Simulation summary

We ran HISS on CaAgZnSi2 (space group #119) (remark: without LO-TO splitting) and found that its highest Γ-point phonon frequency is 474 cm^-1. When CaAu2Al (space group #194) is calculated with r2SCAN, the volume per atom is 20.8 Å^3/atom. We ran GW (G₀W₀@r2SCAN) on In3Ga4AlAs8 (space group #6) (-1% (010) biaxial strain) and found that its calculated band gap Eg is 0.86 eV. When HfTa2NbC3 (space group #160) is calculated with OFR2 (remark: doubtful: it includes the strain energy of another functional's geometry), the formation energy from the elements is -0.67 eV per atom. When MgCdTe2 (space group #1) (Cm-ordered, unlike-pair fraction 58%) is calculated with HSE06, the energy relative to the ordered Pmc21 structure is -0.014 meV/atom. We ran HSE06 on double perovskite Ba2MgUO6 (+3% (111) biaxial strain, out-of-plane dimension fixed) and found that its calculated band gap Eg is 3.88 eV. Experimentally, TeO2 (alpha-TeO2 (paratellurite), P41212) has a smallest direct gap of 3.79 eV (powder, diffuse reflectance spectroscopy). We ran HSE06 on TeO2 (space group #46) and found that its calculated Eg (direct) is 4.121 eV. We ran PBEsol on InNbO4 (space group #13) and found that its conduction-band effective mass is 1.09 m_0. When Mg3Sn4GeO8 (space group #6) (P = 6 GPa) is calculated with TASK, the calculated band gap Eg is 0.93 eV. When BaLaPd2P2 (space group P-3m1) is calculated with PBEsol, the volume per atom is 21.9 Å^3/atom. When MgGeZnSe3 (space group P3m1) (at 1.5 GPa) is calculated with r2SCAN, the calculated Eg (direct) is 1.350 eV. We ran PBEsol+SOC on NaHoS2 (space group #166) (remark: not the ground state) and found that its magnetic moment per atom is 0.97 μB/atom.